BeBi3PS4 (P-43m) was studied in PET-OMat-S (machine-learned potential) (remark: without LO-TO splitting), where its top zone-centre optical mode equals 598 cm⁻¹. Within HSE06, tin disulfide (I-42d) is found to have a calculated minimum vertical band gap of 2.900 eV. In experiments on SnS2 (P-3m1), the smallest direct gap is 2.88 eV (optical measurement). Cd5S2Se2Te (I-4m2) (-3% uniaxial strain along [001]) was studied in Stillinger-Weber (force field), where its softest optical mode frequency at q = 0 (negative if unstable) equals 54.20 cm⁻¹. Within PET-MAD-S 1.6 (machine-learned potential), CuSbS2O8 (Pm) is found to have an atomic volume of 12.9 Å³ per atom. Within PBE, fcc tungsten is found to have a crystallographic density Dx of 18.61 g/cm3, an average distance from each atom to its closest neighbor of 2.852 angstrom, a lattice constant a of 4.034 angstrom and a mean bond length between the W site and its 12 nearest neighbours of 2.852 angstrom. In experiments on W (bcc, Im-3m), the density is 19.3 g/cm³ (wire). In experiments on W (γ (fcc, A1), Fm-3m), a = 4.13 Å (film, 298 K). Within MEAM (force field), MnCo3 (R-3m) (-0.5% biaxial strain in the (0001) plane) is found to have a strain energy Es of 0.697 meV/atom and an average in-plane normal stress (+ tensile, − compressive) of -2.013 GPa. Within r2SCAN+rVV10, GeBiGa3Te7 (P3m1) is found to have an atomic volume of 28.7 Å³ per atom. Within HSE06, a free-standing 2D crystal of gallium phosphide is found to have a conduction band minimum below the vacuum level of 3.57 eV. Within r2SCAN, La7Pd3 (P63mc) is found to have a formation energy from the elements of -0.54 eV/atom. Mn3GeO4 (Cm) was studied in rev-vdW-DF2, where its distance from germanium to the closest atom in its first coordination shell equals 1.891 angstrom and its maximum distance from Ge to its first-shell neighbors equals 1.891 angstrom. Mo2ZrTiN4 (Pmm2) was studied in PBEsol, where its formation energy from the elements equals -1.13 eV/atom. Fe15Co (Pm-3m) (+1% uniaxial strain along [001]) was studied in MEAM (force field), where its atomic volume equals 11.7 Å³ per atom. orthorhombic NiGe (Pnma) (-0.8% biaxial strain in the (010) plane) was studied in PBE, where its DOS within ~0.2 eV of EF equals 0.299 states/eV per atom and its average in-plane normal stress (+ tensile, − compressive) equals -1.341 GPa. Ta5WC6 (C2/m) was studied in PET-OMat-S (machine-learned potential), where its GH equals 176.9 GPa, its VRH-averaged elastic modulus E equals 449.8 GPa, its Voigt-Reuss-Hill Poisson ratio ν_VRH equals 0.272, its aggregate compressional wave velocity VP equals 6.242 km/s, its aggregate shear-wave velocity VS equals 3.495 km/s and its Debye temperature derived from elastic moduli equals 519.4 K. Ba3In2O3S3 (Imm2) was studied in r2SCAN, where its formation energy from the elements equals -1.92 eV/atom. Within PBE, ordered Hf0.5Zr0.5O2 (I-4m2) (remark: without LO-TO splitting) is found to have a top zone-centre optical mode of 618 cm⁻¹. Within PBEsol, CoZn (P-6m2) (+1.5% biaxial strain in the (0001) plane) is found to have a lattice constant a of 2.596 angstrom, a c lattice constant of 4.061 angstrom, a crystallographic density Dx of 8.708 g/cm3, an average distance from each atom to its closest neighbor of 2.524 angstrom, a distance from cobalt to the closest atom in its first coordination shell of 2.524 angstrom and a maximum distance from Co to its first-shell neighbors of 2.596 angstrom. ordered Sn0.5Si0.5O2 (Cmmm) (+1.2% biaxial strain in the (010) plane) was studied in PBEsol, where its atomic volume equals 10.2 Å³ per atom. RbLiMgF4 (P4/mmm) (at 2 GPa) was studied in LDA (remark: doubtful), where its hole effective mass (harmonic mean over directions) equals 3.089 m_0. Within PBE, Mg4PBr5 (P-62m) is found to have a single-crystal elastic constant C13 of 12.77 GPa, a single-crystal elastic constant C33 of 65.14 GPa, a single-crystal elastic constant C44 of 15.80 GPa, a Voigt-Reuss-Hill Poisson ratio ν_VRH of 0.335, an aggregate compressional wave velocity VP of 3.709 km/s and an aggregate shear-wave velocity VS of 1.846 km/s. Within PBE+U, Li2FeBO4 (Pc) is found to have a magnetic moment per atom of 0.00 Bohr magnetons per atom. Ca2CdNiO6 (P4/mmm) was studied in PBEsol, where its DOS within ~0.2 eV of EF equals 0.675 states/eV per atom and its spin polarization near the Fermi level equals -61.95 %. CdZnSeTe (Ima2) was studied in SevenNet-0 (machine-learned potential), where its atomic volume equals 29.7 Å³ per atom. Within PBEsol, Pt2Pd2GeSi3 (Pm) (-0.75% uniaxial strain along [010]) is found to have a maximum distance from Pt to its first-shell neighbors of 2.963 angstrom and an average lateral strain of 0.317 %. TaNbO5 (Pm) was studied in CHGNet 0.3.0+D3(BJ) (machine-learned potential) (remark: doubtful), where its atomic volume equals 14.1 Å³ per atom. Within revPBE, GeSi2C2Sn (P3m1) (remark: doubtful: it includes the strain energy of another functional's geometry) is found to have a formation energy from the elements of 0.12 eV/atom. ReSSe (P-6m2) was studied in r2SCAN, where its DOS within ~0.2 eV of EF equals 0.828 states/eV per atom. Within MACE-MPA-0 (machine-learned potential), GePb3C3Sn (Pmm2) (-2.25% uniaxial strain along [100], other dimensions held) is found to have a strain energy Es of 4.213 meV/atom and a longitudinal stress in uniaxial tension (+) or compression (−) of -2.892 GPa. tetragonal tungsten(VI) oxide (P4/nmm) (+3% uniaxial strain along [110], other dimensions held) was studied in PBEsol (remark: without LO-TO splitting), where its top zone-centre optical mode equals 981 cm⁻¹. Within PBE, cuprostibite (dicopper antimonide) (-1.5% biaxial strain in the (001) plane) is found to have an out-of-plane strain ε⊥ for the (001) orientation of 1.323 %. TlGaSeTe (P4mm) was studied in PBEsol, where its DOS within ~0.2 eV of EF equals 0.403 states/eV per atom and its mean carrier speed at the Fermi energy equals 6.531 10⁵ m/s. zincblende aluminum phosphide (-1.6% biaxial strain in the (111) plane) was studied in GW (G0W0@PBE), where its calculated minimum vertical band gap equals 4.019 eV. Experimentally, unstrained AlP (cubic, F-43m) has a smallest direct gap of 3.6 eV (4.2 K, at Γ point).